Simulation summary

3R-MoS2 in R3m | GFN1-xTB (tight binding) (remark: doubtful: it relaxed to a cell whose proportions differ from the given one's by over 8%) | cell volume per atom: 18 Å³/atom [observed: volume = 17.61 Å³/atom (diffraction)]
O6 Sr2 Ti1 Zr1 in Fm3̄m | MACE-MPA-0 (machine-learned potential) | cell volume per atom: 13 Å³/atom
Mo1 Se8 W3 in Pmm2 | GFN1-xTB (tight binding) | cell volume per atom: 19 Å³/atom
Mg3 O4 Zn1 in C2/m, (001) in-plane biaxial strain of -3.6%, no out-of-plane cell relaxation | vdW-DF-C09 | energy difference ΔE with respect to the unstrained lattice: 35.16 meV per atom | average of the two in-plane principal stresses (tension taken as positive): -17.83 GPa
Zr2W2C3 in R3m, -0.5% biaxial strain in the (0001) plane | LDA | density of states within about 0.2 eV of the Fermi energy: 0.433 states/eV per atom
cubic zirconia | WC | calculated band-gap energy: 3.3 eV [observed: band gap = 5.8 eV (cubic fluorite, indirect)]
TaNbC2 in R-3m, -2.25% uniaxial strain along [1-100], other dimensions held | r²SCAN | density of states within about 0.2 eV of the Fermi energy: 0.313 states/eV per atom | mean Fermi velocity ⟨vF⟩: 7.998 10⁵ m/s
Bi3 Ca1 in Pm3̄m, in the BaBi₃ lattice | GGA-PBEsol | free-carrier plasma energy averaged over all directions: 6.320 eV | ρ0λ averaged over transport directions: 13.13 10⁻¹⁶ Ω m²
S1 Se1 Zr1, nanosheet | rSCAN (remark: doubtful) | ionisation energy: 6.2 eV
Pd1 Pt1 Si4 Ti2 in Pm | GGA-PBE (remark: doubtful) | density of states within about 0.2 eV of the Fermi energy: 0.299 states/eV per atom
B2 N3 Sc1 in P6₃/mmc | rev-vdW-DF2 | ρ_calc: 2.684 g cm⁻³ | nearest-neighbor distance averaged over all atoms: 1.720 Å | unit-cell edge length a: 2.976 Å | cell parameter along the c axis: 17.52 Å | mean distance between the scandium site and the 3 closest atoms: 1.718 Å
WO3 in Pm-3m, +2% biaxial strain in the (001) plane | PET-OMat-S (machine-learned potential) | lowest optical phonon frequency at Γ (imaginary shown as negative): -146.0 cm^-1